## zinc-blende gallium mononitride
PET-OMat, harmonic, on a structure that the potential relaxed and DFT didn't results
remark: without LO-TO splitting
top optical phonon: 513 cm⁻¹
experiment: highest zone-centre phonon = 552 cm⁻¹

## scheelite-type BaMoO4 (I41/a)
r2SCAN+D4 results
remark: without LO-TO splitting
top optical phonon: 910 cm⁻¹
experiment: highest zone-centre phonon = 892 cm⁻¹ (spontaneous Raman)

## monoclinic CuO (C2/c)
r2SCANh results
remark: it relaxed far from the starting structure; without LO-TO splitting
top optical phonon: 678 cm⁻¹
experiment: highest zone-centre phonon = 625 cm⁻¹ (monoclinic (tenorite), powder, 300 K, Raman spectroscopy)

## bismuth manganese trioxide (C2/c, No. 15)
revPBE+D3 results
remark: without LO-TO splitting
top optical phonon: 523 cm⁻¹
experiment: highest zone-centre phonon = 635 cm⁻¹ (monoclinic distorted perovskite, single crystal, 300 K, Raman)

## sylvanite (AgAuTe4)
PET-OMAD, harmonic, on a structure that the potential relaxed and DFT didn't results
remark: without LO-TO splitting
top optical phonon: 163 cm⁻¹
experiment: highest zone-centre phonon = 158 cm⁻¹ (300 K, polarized Raman)

## magnesium aluminium oxide spinel (Fd-3m, No. 227)
r2SCAN results
remark: without LO-TO splitting
top optical phonon: 769 cm⁻¹
experiment: highest zone-centre phonon = 768 cm⁻¹ (cubic spinel, single crystal, confocal Raman)

## CGeV2 MAX phase
BLYP results
remark: without LO-TO splitting
top optical phonon: 624 cm⁻¹

## silicon diphosphate (Pa-3, No. 205)
vdW-DF2 results
remark: without LO-TO splitting
top optical phonon: 1261 cm⁻¹
experiment: highest zone-centre phonon = 1234 cm⁻¹ (cubic, polycrystal, Ag mode, Raman spectroscopy)

## Nb2CAs MAX phase (P63/mmc)
PBEsol results
remark: without LO-TO splitting
top optical phonon: 627 cm⁻¹

## zirconium silicon sulfide (P4/nmm, No. 129)
r2SCAN results
remark: without LO-TO splitting
top optical phonon: 344 cm⁻¹
experiment: highest zone-centre phonon = 347 cm⁻¹ (tetragonal PbFCl-type, single crystal, 300 K, Raman spectroscopy)

## fluorite-type strontium dichloride
LDA results
remark: without LO-TO splitting
top optical phonon: 191 cm⁻¹

## barium manganese trioxide (P63mc, No. 186)
BLYP results
remark: without LO-TO splitting
top optical phonon: 632 cm⁻¹
experiment: highest zone-centre phonon = 663 cm⁻¹ (polycrystal, 300 K, infrared reflectivity)